Calculated properties

Within DFT-PBE, an isolated sheet of SnPt2SSe5 (+1% in-plane uniaxial strain perpendicular to the shortest lattice vector) (remark: doubtful: the k-points may have missed a band edge, or a crossing of bands) is found to have an EA of 4.57 eV.
Within DFT-PBEsol, Hf3GeO8 (#38) is found to have a mean atomic volume of 10.7 Å³/atom.
Within PET-OMat-S (machine-learned potential), Cr6C5 (#12) is found to have a bulk modulus of 206 GPa.
BaAl2HfO6 (#155) (at p = 4 GPa) was studied in DFT-PBE, where its a equals 5.343 angstrom, its c-axis lattice parameter equals 13.12 angstrom, its theoretical density equals 7.154 g/cm3 and its mean NN distance equals 1.994 angstrom.
Pb2HfNbO6 (#123) (biaxial ε_∥ = +0.75%, (001) plane) was studied in optB88-vdW, where its electronic DOS in a window of about ±0.2 eV centered on the Fermi energy equals 0.395 states/eV per atom and its average in-plane stress (tensile positive) equals 2.453 GPa.
K5Ag3 (P3m1) was studied in DFT-PBEsol (remark: doubtful: it includes the strain energy of another functional's geometry), where its formation energy per atom equals 0.19 eV atom⁻¹.
Measurements on TiO2 (I41/amd) find a hole mass of 0.8 m_e (anatase). Within DFT-PBEsol, anatase TiO2 (I41/amd) is found to have an orientationally averaged effective hole mass (harmonic average) of 1.408 mₑ.
Within DFT-PBEsol, Sr2MnSnO6 (#123) (remark: not the ground state) is found to have a formation energy per atom of -2.30 eV atom⁻¹.
Within DFT (LDA), LaPd2As2 (#139) (remark: without LO-TO splitting) is found to have a highest optical phonon frequency at Γ of 245 cm^-1.
Within DFT-PBE, ScTiAl2O6 (#146) is found to have a magnetization M of 0.10 μ_B/atom.
In the lab, unstrained ZnTe (cubic, F-43m) shows a band gap of 2.25 eV (300 K). Within DFT-HSE06, ZnTe (biaxial ε_∥ = +3.6%, (001) plane) is found to have a theoretical E_g of 1.38 eV.
Within Stillinger-Weber (force field), ordered CdSe0.5S0.5 (#186) is found to have a mean atomic volume of 26.2 Å³/atom.
In experiments on BaS (Fm-3m), the volume is 32.58 Å³/atom (diffraction). BaS (#194) (hexagonal wurtzite as starting point) was studied in vdW-DF-cx, where its mean atomic volume equals 39.1 Å³/atom.
Within DFT-PBEsol, Mg2TiB6 (#65) is found to have an electronic DOS in a window of about ±0.2 eV centered on the Fermi energy of 0.217 states/eV per atom.
Within DFT-PBEsol, Hf2ZrTaN4 (#65) is found to have an electronic DOS in a window of about ±0.2 eV centered on the Fermi energy of 0.342 states/eV per atom.
When CuGaS2 (I-42d) is measured, the volume is 18.75 Å³/atom (diffraction). Within DFT-PBE, chalcopyrite CuGaS2 (I-42d) is found to have a mean atomic volume of 19.2 Å³/atom.
Mg2GaAl3O8 (#12) (biaxial ε_∥ = -1.6%, (100) plane) was studied in MACE-MPA-0 (machine-learned potential), where its total energy per atom referenced to zero strain equals 5.071 meV per atom and its average in-plane stress (tensile positive) equals -5.277 GPa.
Within DFT-PBEsol, FeCoNi2 (#25) (+2.4% equibiaxial strain in (100), other strain components zero) is found to have a magnetization M of 1.39 μ_B/atom.
Within DFT-PBE, GaAlNP (Pmm2) (+1% biaxial strain in the (001) plane) is found to have a total energy per atom referenced to zero strain of 1.400 meV per atom and an average in-plane stress (tensile positive) of 1.624 GPa.
Within WC, Pd3Ga (#221) is found to have an electronic DOS in a window of about ±0.2 eV centered on the Fermi energy of 0.913 states/eV per atom and a ⟨v_F⟩ of 3.120 10⁵ m/s.
Within DFT-r2SCAN, RbNaH2O2 (#6) is found to have a lowest optical phonon frequency at Γ (imaginary shown as negative) of 70.00 cm^-1.
Mg2Ge2N3Cl3 (R3) was studied in PET-OMAD-S (machine-learned potential), where its formation energy per atom equals -0.73 eV atom⁻¹.
Within DFT-PBE, Sn2GeSiO8 (#35) (biaxial ε_∥ = -1.5%, (010) plane) (remark: without LO-TO splitting) is found to have a highest optical phonon frequency at Γ of 825 cm^-1.
BiSb3Se3Te3 (#160) was studied in SevenNet-0+D3(BJ) (machine-learned potential), where its lowest optical phonon frequency at Γ (imaginary shown as negative) equals 15.34 cm^-1.
Within DFT-r2SCAN, an isolated sheet of TaMoS4 is found to have an electronic DOS in a window of about ±0.2 eV centered on the Fermi energy of 0.393 states/eV per atom.
Within r2SCAN+SOC, ordered W0.5Mo0.5 (#74) (starting space group Imma) is found to have an electronic DOS in a window of about ±0.2 eV centered on the Fermi energy of 0.459 states/eV per atom and a ⟨v_F⟩ of 7.679 10⁵ m/s.
Within SevenNet-0 (machine-learned potential), Cu3In2AlO6 (C2/m) is found to have a lowest optical phonon frequency at Γ (imaginary shown as negative) of 69.25 cm^-1.
Within MACE-MPA-0 (machine-learned potential), Sn2Pb3Si3 (#156) is found to have a shear modulus (VRH average) of 8.65 GPa, an E_Hill of 24.25 GPa, an elastic constant C11 of 48.47 GPa, an elastic constant C12 of 31.86 GPa, an elastic constant C13 of 39.19 GPa and an elastic constant C33 of 61.80 GPa.
Ta2Nb4S15 (Cm) was studied in rSCAN (remark: doubtful), where its orientationally averaged effective hole mass (harmonic average) equals 1.813 mₑ.
In4Al2AsSb5 (#156) was studied in SevenNet-0 (machine-learned potential), where its shear modulus (VRH average) equals 12.91 GPa, its E_Hill equals 35.09 GPa, its elastic constant C11 equals 55.98 GPa, its elastic constant C12 equals 33.18 GPa, its elastic constant C13 equals 31.94 GPa and its elastic constant C33 equals 69.17 GPa.
CsLiNb2O6 (#146) was studied in DFT-PBE (remark: doubtful), where its electron effective mass equals 2.23 mₑ.
NiAl2 (#139) (+4.5% shear, axes [001] and [100]) was studied in PW91, where its electronic DOS in a window of about ±0.2 eV centered on the Fermi energy equals 0.261 states/eV per atom, its ⟨v_F⟩ equals 8.044 10⁵ m/s, its total energy per atom referenced to zero strain equals 9.479 meV per atom and its tangential stress equals 5.084 GPa.